r2SCAN+rVV10 run on monoclinic B₂F₂O₃Pb [P2₁] finished: formation energy per atom = -2.63 eV per atom
DFT (PBE) run on BaHfN2 [P4/nmm] finished: formation energy per atom = -1.32 eV per atom
r2SCAN meta-GGA run on orthorhombic Cs₃Pd₆Se₆Te₂ [Amm2] finished: formation energy per atom = -0.71 eV per atom
r2SCAN meta-GGA run on triclinic BaH₂O₄ [P1̄] finished: formation energy per atom = -1.21 eV per atom
r2SCAN meta-GGA run on B2 MgSc [Pm3̄m], no spin finished: formation energy per atom = -0.04 eV per atom
r2SCAN meta-GGA run on monoclinic B₆IrW₂ [C2/m], no spin finished: formation energy per atom = -0.28 eV per atom
r2SCAN meta-GGA run on hexagonal AsEuNa [P6̄2m] finished: formation energy per atom = -1.04 eV per atom
DFT (PBE) run on HgCdSe2 [I-42d] finished: formation energy per atom = -0.42 eV per atom
r2SCAN+D3 run on MgGa2Se4 [Pc] finished: formation energy per atom = -0.93 eV per atom
r2SCAN meta-GGA run on triclinic As₆Cl₈O₅ [P1] finished: formation energy per atom = -1.01 eV per atom
r2SCAN+rVV10 run on triclinic O₆PtSi₂ [P1̄] finished: formation energy per atom = -2.15 eV per atom
r2SCANh run on hexagonal O₃PtRa [P6₃mc] finished: formation energy per atom = -1.66 eV per atom
r2SCAN meta-GGA run on monoclinic CaF₄Mg [C2/c] finished: formation energy per atom = -4.00 eV per atom
HSEsol run on CsBaBr3 [C2/m] finished: formation energy per atom = -2.24 eV per atom
DFT (PBE) run on trigonal Cu₂F₆Mn [P3̄m1] finished: formation energy per atom = -1.75 eV per atom
r2SCAN meta-GGA run on monoclinic CoCuO₆Te₂ [P2₁/c] finished: formation energy per atom = -0.99 eV per atom
r2SCAN meta-GGA run on cubic CoLiSb [F4̄3m] finished: formation energy per atom = -0.10 eV per atom
r2SCAN meta-GGA run on trigonal Rb₂S₆SnY₂ [P3̄1m] finished: formation energy per atom = -1.67 eV per atom
DFT (PBE) run on hexagonal MoN₂Sr [P6₃/mmc] finished: formation energy per atom = -0.61 eV per atom
r2SCAN meta-GGA run on cubic EuNaO₆Ta₂ [Fm3̄m] finished: formation energy per atom = -3.02 eV per atom
r2SCAN meta-GGA run on monoclinic AgCo₂CrSe₄ [C2/m] finished: formation energy per atom = -0.41 eV per atom
r2SCAN+U run on tetragonal ClF₂V [P4₂/mnm] finished: formation energy per atom = -2.59 eV per atom
r2SCAN+rVV10 run on orthorhombic K₃P₂Tl [Ibam] finished: formation energy per atom = -0.33 eV per atom
r2SCAN+rVV10 run on tetragonal Al₂CuLiSe₄ [I4̄] finished: formation energy per atom = -0.99 eV per atom
r2SCAN meta-GGA run on orthorhombic Mn₂NiPt [Pmmm] finished: formation energy per atom = -0.51 eV per atom
r2SCAN+rVV10 run on rhombohedral IOTl₃ [R3̄] finished: formation energy per atom = -0.54 eV per atom
r2SCAN meta-GGA run on Cs2TiO3 [Cmcm] finished: formation energy per atom = -2.60 eV per atom
HSEsol run on hexagonal AuKTe [P6₃/mmc] finished: formation energy per atom = -0.72 eV per atom
r2SCAN meta-GGA run on MnTiO3 [R3c] finished: formation energy per atom = -2.79 eV per atom [measured: MnTiO3 (R-3): formation enthalpy = -1359 kJ/mol (298 K, Kubaschewski's thermochemical tables)]
r2SCAN meta-GGA run on cubic Ga₂MgNi [Fm3̄m] finished: formation energy per atom = -0.09 eV per atom
DFT (PBE) run on Ta2Os4PtAu [I4/mmm] finished: formation energy per atom = -0.18 eV per atom
r2SCAN+U run on tetragonal O₆V₂Zn [I4₁/amd] finished: formation energy per atom = -2.17 eV per atom